Simulation summary

ordered AlP0.625As0.375 (Cm, monoclinic)
functional: PBEsol+D3(BJ)
remark: doubtful: it includes the strain energy of another functional's geometry
enthalpy of formation: -0.44 eV/atom

1T-HfTe2 (P-3m1, trigonal)
functional: rev-vdW-DF2
volume: 29.8 Å^3/atom

Hg3Zn5S4Te4 (Pm), Sb substituting for Te (site 4 of 4), 1 in 8
functional: DFT-HSE06
computed HOMO-LUMO gap: 0.000 eV

NbRh5Si (P4/mmm), Au substituting for Rh (11-fold site), 1 in 20
functional: r2SCAN+SOC
remark: doubtful: it includes the strain energy of another functional's geometry
energy of substitution: 0.47 eV

Cd2MgS3 (Immm, orthorhombic), Br atom occupying a S lattice site (site 2 of 2), on 1 of 15 sublattice sites
functional: r2SCAN+D3(BJ)
computed max. energy gap near E_F: 1.289 eV
computed HOMO-LUMO gap: 0.000 eV

Cd2GeSe4 (I-42m), neutral Se vacancy, 35-atom cell, from the pure elements
functional: DFT-PBEsol
energy of formation: 1.70 eV

ordered Cd0.2Hg0.6Zn0.2S (Cm, monoclinic), neutral Hg-on-S antisite defect (site 1 of 5), 30-atom host supercell
functional: r2SCAN+D3(BJ)-ATM
remark: doubtful
total spin magnetic moment of the cell: 0.375 μ_B
largest atomic spin magnetic moment: 0.044 μ_B

ordered Ga0.5Al0.5P0.125As0.875 (R3, rhombohedral), In atom occupying an Al lattice site (site 2 of 2), on 1 of 8 sublattice sites
functional: GW (G₀W₀@HSE06)
computed max. energy gap near E_F: 0.411 eV
computed HOMO-LUMO gap: 0.411 eV

zinc-blende ZnS
functional: PET-OMat-S+D3(BJ) (machine-learned potential)
volume: 19.5 Å^3/atom
lab value: volume 20.51 Å³/atom (diffraction)

CuNi4Ta (F-43m, cubic), neutral interstitial C, 24-atom simulation cell, with respect to the elemental phases
functional: OFR2
remark: doubtful: it includes the strain energy of another functional's geometry
energy of formation: 2.00 eV

ordered Zr0.75Ti0.25Rh (P4/mmm, tetragonal), Hf atom occupying a Zr lattice site (12-fold site), on 1 of 12 sublattice sites
functional: DFT-HSE06
near-Fermi-level density of states (DOS, window half-width ≈ 0.4 eV): 0.656 states/eV per atom

Mg2SiO4 (P-3m1, trigonal), Rh atom occupying a Mg lattice site (site 1 of 2), on 1 of 12 sublattice sites
functional: DFT-r2SCAN
computed max. energy gap near E_F: 1.680 eV
computed HOMO-LUMO gap: 0.000 eV
lab value: undoped Mg2SiO4 (forsterite, Pnma): optical gap 7.5 eV (single crystal, onset of absorption, possibly excitonic, band gap may be higher, optical transmission)